Formula & Symmetry & Case & Method & Remark & Result & experiment \\
\hline
Pt7Cu & Fm-3m & +1% uniaxial strain along [111] & GFN1-xTB (tight binding) & - & cell volume per atom 16.8 Å³/atom & unstrained Pt7Cu (Fm-3m): volume 14.77 Å³/atom (diffraction) \\
tetragonal FeVMn$_{4}$Ge$_{2}$N$_{2}$ & I422 & - & TASK & doubtful & total magnetic moment per atom 1.26 μ_B/atom & - \\